Computed values

| crystal | space group | system | theory | remark | result | expt. |
|---|---|---|---|---|---|---|
| CoPd2AuIn2 | P-4m2, #115 | - | MACE-MPA-0 (machine-learned potential) | without LO-TO splitting | maximum zone-center phonon frequency (no LO-TO splitting) 157 cm⁻¹ | - |
| MgHgZn2TeSe3 | Cm | -1.5% biaxial strain in the (001) plane | PBEsol | - | atomic volume 26 Å³ per atom | - |
| Cd3BeSSe3 | P3m1, #156 | - | HSE06 | - | calculated Eg^dir 1.841 eV | - |
| Ag2CdS2 | P21/c | - | r2SCAN | - | ΘD (elastic) 144.2 K | - |
| Mg5CdS2Se4 | P1, #1 | - | mBJ | - | calculated Eg^dir 3.752 eV | - |
| Pd5Al | Cmmm | - | r²SCAN+SOC | - | calculated bandgap 0.0 eV | - |
| YLu5Ru4Ni2 | I4/mmm, #139 | at 1.5 GPa | r2SCAN | - | density of states within about 0.4 eV of the Fermi energy 0.481 states/eV per atom | - |
| K2ZnSnSe4 | I-42m, #121 | - | AM05 | - | directional harmonic mean hole mass ⟨1/mh*⟩⁻¹ 0.798 m_e | - |
| Ag8CuSn3 | P3m1 | - | rVV10 | doubtful | density of states within about 0.4 eV of the Fermi energy 0.371 states/eV per atom | - |
| Nb3Ir | Pm-3n, #223 | - | PBEsol | - | atomic volume 17 Å³ per atom | volume = 16.89 Å³/atom (diffraction) |
| Ru2Ir9Co | P4/mmm, #123 | - | PBEsol | - | density of states within about 0.4 eV of the Fermi energy 0.993 states/eV per atom; spin polarization near EF -0.67 % | - |
| InAl4As4Sb | I-4m2, #119 | - | PBEsol | - | atomic volume 25 Å³ per atom | - |
| Hf4GaGeB2 | P-6m2 | - | PBEsol | - | softest optical mode frequency at q = 0 (negative if unstable) 52.17 cm⁻¹ | - |
| ScBiSeTe2 | R-3m, #166 | - | LDA | - | calculated bandgap 0.2 eV | - |
| Ta2Se | P4/nmm, #129 | -3% biaxial strain parallel to (001) | TPSS | - | density of states within about 0.2 eV of the Fermi energy 0.739 states/eV per atom | - |
| Pb7S6Se | R-3, #148 | - | r2SCAN | - | atomic volume 27 Å³ per atom | - |
| Co5Al4 | I4/mmm, #139 | - | PET-OMat-S (machine-learned potential) | - | Voigt–Reuss–Hill shear modulus 61.65 GPa; Hill-averaged Young's modulus 162.0 GPa; elastic modulus C11 239.3 GPa; elastic modulus C12 77.59 GPa; elastic modulus C13 112.4 GPa; elastic modulus C33 223.8 GPa | - |
| ZnO | P3m1, #156 | +1.2% [11-20] uniaxial strain | HSE06 | - | calculated bandgap 2.4 eV | unstrained ZnO (hexagonal, P63mc): band gap = 3.3 eV |
| FeNiAl2 | P4/mmm, #123 | - | HSE06 | - | calculated bandgap 0.0 eV | - |
| Hf2Ti2C3O | R-3m, #166 | at 15 GPa | r2SCAN | - | density of states within about 0.2 eV of the Fermi energy 0.364 states/eV per atom; Voigt–Reuss–Hill shear modulus 189.1 GPa; Hill-averaged Young's modulus 467.2 GPa; elastic modulus C11 559.4 GPa; elastic modulus C12 165.7 GPa; elastic modulus C13 176.9 GPa | - |
| Y4AsSb2Se | Imma, #74 | Imma ordering, 46% unlike pairs | PBEsol | - | atomic volume 26 Å³ per atom | - |
| C10H8N2S2 | P2_1/c, #14 | at 4 GPa | r²SCAN+D3(BJ) | - | directional harmonic mean hole mass ⟨1/mh*⟩⁻¹ 1.169 m_e | - |
| MoTaSnS6 | Cm, #8 | - | OFR2 | - | density of states within about 0.2 eV of the Fermi energy 0.368 states/eV per atom | - |
| SrAg2SnS3Se | P1, #1 | - | optPBE-vdW | - | onset energy of strong light absorption (abs. coeff. 10/μm) 2.072 eV; optical reflectivity at a wavelength of 589 nm 29.57 %; n at 589 nm 3.302; extinction coefficient k at 589 nm 0.496; n at 193 nm 1.831; extinction coefficient k at 193 nm 1.954 | - |
| Ti4WC4N | R-3m, #166 | - | TM | doubtful: it includes the strain energy of another functional's geometry | formation energy from the elements -1.0 eV/atom | - |
| MgAu2Al | Fm-3m, #225 | - | r2SCAN | - | formation energy from the elements -0.5 eV/atom | - |
| Co3Al2 | P4/mmm | +1% biaxial strain in the (001) plane | rSCAN | - | density of states within about 0.2 eV of the Fermi energy 0.565 states/eV per atom; spin polarization near EF -24.57 %; highest spin moment of any atom 2.066 μB | - |
| Ta7Li6 | R-3m, #166 | - | PBEsol | - | atomic volume 16 Å³ per atom | - |
| Ti6Ga2N | Fm-3m | - | optB88-vdW | - | atomic volume 15 Å³ per atom | - |
| MgCd3Zn2Se6 | Cm | -1% biaxial strain in the (001) plane | r2SCAN | - | atomic volume 26 Å³ per atom | - |
| NaSrSb | P6_3/mmc, #194 | +1% [1-100] uniaxial strain | PBEsol | - | strain energy Es 0.171 meV per atom; uniaxial stress (+ tensile, − compressive) 0.184 GPa | - |
| K4Au4SnGe | C2 | on the lattice of K4Au4SnPb | MS-PBEl | - | density of states within about 0.2 eV of the Fermi energy 0.273 states/eV per atom | - |